{"compound": "SnCe2SiO8", "space_group": "No. 119", "system": "+2% biaxial strain in the (110) plane, other dimensions held", "method": "DFT-PBE", "remark": "without LO-TO splitting", "highest zone-center phonon frequency [cm⁻¹]": 790}
{"compound": "Cs2PbSnI6", "space_group": "P4/mmm", "method": "PET-OMAD-S (machine-learned potential)", "remark": "without LO-TO splitting", "highest zone-center phonon frequency [cm⁻¹]": 114}
{"compound": "CdHgSe2 (cadmium mercury selenide)", "space_group": "No. 156", "system": "+1.2% uniaxial strain along [1-100]", "method": "Stillinger-Weber (force field)", "remark": "without LO-TO splitting", "highest zone-center phonon frequency [cm⁻¹]": 248}
{"compound": "Al3InP4 (aluminum indium phosphide)", "space_group": "No. 215", "system": "+1% uniaxial strain along [001], other dimensions held", "method": "DFT-PBEsol", "remark": "without LO-TO splitting", "highest zone-center phonon frequency [cm⁻¹]": 419}
{"compound": "In2GaAlN4 (indium gallium aluminum nitride)", "space_group": "No. 4", "method": "PET-MAD-S 1.6 (machine-learned potential)", "remark": "without LO-TO splitting", "highest zone-center phonon frequency [cm⁻¹]": 715}
{"compound": "B2 CoAl", "space_group": "Pm-3m", "method": "EAM (force field)", "remark": "without LO-TO splitting", "highest zone-center phonon frequency [cm⁻¹]": 293}
{"compound": "SnGe", "space_group": "P63mc", "method": "GFN1-xTB (tight binding)", "remark": "without LO-TO splitting", "highest zone-center phonon frequency [cm⁻¹]": 235}
{"compound": "Sn2CSi", "space_group": "No. 11", "method": "DFT-r2SCAN", "remark": "without LO-TO splitting", "highest zone-center phonon frequency [cm⁻¹]": 710}
{"compound": "SbRb3", "space_group": "No. 225", "system": "on the lattice of SbK3", "method": "DFT-PBE", "remark": "without LO-TO splitting", "highest zone-center phonon frequency [cm⁻¹]": 94}
{"compound": "Ga2AlAs3", "space_group": "Imm2", "system": "+1.6% uniaxial strain along [010]", "method": "DFT-PBE", "remark": "without LO-TO splitting", "highest zone-center phonon frequency [cm⁻¹]": 340}
{"compound": "Zr2SnTiO8 (zirconium tin titanium oxide)", "space_group": "No. 121", "method": "rigid-ion Morse (force field)", "remark": "without LO-TO splitting", "highest zone-center phonon frequency [cm⁻¹]": 862}
{"compound": "CsN2 (cesium nitride)", "space_group": "No. 139", "system": "on the lattice of CsO2", "method": "PET-OMAD-S (machine-learned potential)", "remark": "without LO-TO splitting", "highest zone-center phonon frequency [cm⁻¹]": 1939}
{"compound": "Ge2Si", "space_group": "No. 225", "system": "on the lattice of Ni2Si", "method": "DFT (LDA)", "remark": "without LO-TO splitting", "highest zone-center phonon frequency [cm⁻¹]": 496}
{"compound": "zincite (ZnO)", "method": "DFT-PBE", "remark": "without LO-TO splitting", "highest zone-center phonon frequency [cm⁻¹]": 537, "measured": "highest zone-centre phonon = 551.7 cm⁻¹ (single crystal, 10 K, inelastic neutron scattering)"}
{"compound": "CuPt-ordered GaInSb2", "method": "DFT (LDA)", "remark": "without LO-TO splitting", "highest zone-center phonon frequency [cm⁻¹]": 211}
{"compound": "La2O2S", "space_group": "No. 164", "system": "on the lattice of Ho2O2S", "method": "MACE-MPA-0 (machine-learned potential)", "remark": "without LO-TO splitting", "highest zone-center phonon frequency [cm⁻¹]": 452}
{"compound": "InGaN2 (indium gallium nitride)", "space_group": "No. 156", "system": "+1.5% biaxial strain in the (0001) plane", "method": "DFT (LDA)", "remark": "without LO-TO splitting", "highest zone-center phonon frequency [cm⁻¹]": 651}
{"compound": "β-CuBr", "space_group": "No. 186", "method": "PET-OMAD-S (machine-learned potential)", "remark": "without LO-TO splitting", "highest zone-center phonon frequency [cm⁻¹]": 181, "measured": "CuBr (F-43m): highest zone-centre phonon = 135 cm⁻¹ (77 K, inelastic neutron scattering)"}
{"compound": "SnS (tin sulfide)", "space_group": "No. 62", "system": "+2% uniaxial strain along [001]", "method": "SevenNet-l3i5 (machine-learned potential)", "remark": "without LO-TO splitting", "highest zone-center phonon frequency [cm⁻¹]": 264}
{"compound": "zinc-blende AlAs", "system": "-2% biaxial strain in the (001) plane", "method": "PBE+D3", "remark": "without LO-TO splitting", "highest zone-center phonon frequency [cm⁻¹]": 369, "measured": "unstrained AlAs (zinc blende, F-43m): highest zone-centre phonon = 363 cm⁻¹ (Raman)"}
{"compound": "NaLi5As2 (sodium lithium arsenide)", "space_group": "No. 156", "method": "PET-OMat-S+D3(BJ) (machine-learned potential)", "remark": "without LO-TO splitting", "highest zone-center phonon frequency [cm⁻¹]": 448}
{"compound": "Co3Ni4Si4 (cobalt nickel silicide)", "space_group": "No. 156", "method": "MACE-MPA-0 (machine-learned potential)", "remark": "without LO-TO splitting", "highest zone-center phonon frequency [cm⁻¹]": 401}
{"compound": "NiCuAl2 intermetallic", "space_group": "No. 123", "system": "+3% uniaxial strain along [001]", "method": "PET-OMat-S (machine-learned potential)", "remark": "without LO-TO splitting", "highest zone-center phonon frequency [cm⁻¹]": 328}
{"compound": "LaAl6 intermetallic", "space_group": "No. 221", "method": "WC", "remark": "without LO-TO splitting", "highest zone-center phonon frequency [cm⁻¹]": 582}